Calculated properties

Compound & Symmetry & System & Theory & Remark & Result & expt. \\
\hline
MnAuNiGe & F-43m & - & GGA-PBE & - & DOS within ~0.2 eV of E$_F$ 0.569 states/eV per atom; mean carrier speed at the Fermi energy 4.869 10⁵ m/s; electron spin polarization in an energy window around E$_F$ -13.97 %; largest atomic spin magnetic moment 3.689 Bohr magnetons & - \\
SnCu$_2$MgSe$_4$ & C2/m & - & GGA-PBEsol & doubtful: it includes the strain energy of another functional's geometry & ΔH$_f$ -0.41 eV per atom & - \\
TiV2NbSi8 & Pmm2 & -1% biaxial strain in the (001) plane & PET-OMat-S (machine-learned potential) & - & V/N 13.7 Å³ per atom & - \\
CuSn & P4/nmm & - & DFT-LDA & - & V/N 17.8 Å³ per atom & CuSn (P63/mmc): volume = 19.33 Å³/atom (diffraction) \\
rock-salt TiN & Fm-3m & +1% biaxial strain in the (110) plane & MEAM (force field) & - & lowest zone-centre optic mode frequency (negative when imaginary) 514.1 cm^-1 & - \\
InB$_3$N$_2$As$_2$ & R3m & - & PET-OMat-S (machine-learned potential) & - & ΔH$_f$ 0.06 eV per atom & - \\
Cd$_4$SSe$_2$Te & P3m1 & +2% (0001) biaxial strain, out-of-plane dimension fixed & PET-OMAD-S (machine-learned potential) & - & strain energy per atom 7.750 meV atom⁻¹; mean in-plane stress σ$_∥$ (positive = tensile) 2.047 GPa & - \\
Bi$_4$Mg$_4$SrBa & P-3m1 & uniaxial [1-100] strain of +2.4%, laterally clamped & HSE06@PBE & - & calculated VBM–CBM gap 0.86 eV & - \\